First-principles data

[DFT-LDA] MoSTe (space group R3m): atomic volume = 20.0 Å3/atom
[PET-MAD-S 1.6 (machine-learned potential)] RhRu (space group P-6m2): atomic volume = 13.6 Å3/atom
[rev-vdW-DF2] InBr (space group Cmcm): atomic volume = 32.2 Å3/atom; vs lab value: volume 32.67 Å³/atom (diffraction)
[GFN1-xTB (tight binding)] MoNbS4 (space group Pmn2_1): atomic volume = 16.8 Å3/atom
[DFT (PBE)] LaTe (space group I4/mmm): atomic volume = 34.4 Å3/atom; vs lab value: LaTe (Fm-3m): volume 33.11 Å³/atom (diffraction)
[DFT (PBEsol)] AlB3P4 (space group P-43m): atomic volume = 13.7 Å3/atom
[PET-OMat-S (machine-learned potential)] Au5CuNi2 (space group P2/m): atomic volume = 15.6 Å3/atom
[r2SCAN meta-GGA] TlCsClI (space group P4mm): atomic volume = 46.7 Å3/atom
[SevenNet-l3i5 (machine-learned potential)] Al3GaAs4 (space group Cm): atomic volume = 23.6 Å3/atom
[DFT (PBEsol)] Ag2Ti2SiGe (space group Pmn21): atomic volume = 15.8 Å3/atom
[revPBE] Pt5Ca (space group P6/mmm): atomic volume = 18.8 Å3/atom
[DFT (PBE)] FeB-type MnB (space group Pnma): atomic volume = 8.3 Å3/atom; vs lab value: volume 8.58 Å³/atom (diffraction)
[DFT (PBEsol)] Hg5Mg3Cd2S8TeSe (space group Pm): atomic volume = 25.7 Å3/atom
[EAM (force field)] Ni5Pd (space group C2/m): atomic volume = 11.7 Å3/atom
[DFT (PBE)] SnMg4Si3N8 (space group P3m1): atomic volume = 11.8 Å3/atom
[MACE-MPA-0 (machine-learned potential)] CuCoAl2 (space group P4/mmm): atomic volume = 12.3 Å3/atom